## Na₆CO (P6̄m2)
PBE results
cell volume per atom: 18 Å³ per atom

## MoTiHf₂Si₄ (Pm), -2% equibiaxial strain in (001)
PBE results
electronic density of states near the Fermi level (within about 0.2 eV): 0.505 states/eV per atom
E_strain: 10.74 meV per atom
average in-plane normal stress (+ tensile, − compressive): -5.395 GPa

## delta-WN (P-6m2), -0.75% biaxial strain in the (0001) plane
r2SCAN results
cell volume per atom: 10 Å³ per atom
experiment: unstrained WN (P-6m2): volume 10.23 Å³/atom (diffraction)

## CrMnP2S6 (C2), +0.5% biaxial strain in the (001) plane
vdW-DF results
net spin moment: 0.8 Bohr magnetons per atom

## Ni4AgCuSn2 (R-3m)
PBE results
electronic density of states near the Fermi level (within about 0.2 eV): 0.557 states/eV per atom

## GdGaAl2O6 (Cm)
SevenNet-0+D3(BJ) (machine-learned potential) results
remark: without LO-TO splitting
highest optical phonon frequency at Γ: 791 1/cm

## TaGe (F4̄3m)
WC results
electronic density of states near the Fermi level (within about 0.2 eV): 0.818 states/eV per atom
average Fermi velocity: 3.849 10⁵ m/s

## AlLuLa₂O₆ (C2/m), +1.6% [001] uniaxial strain
LDA results
cell volume per atom: 12 Å³ per atom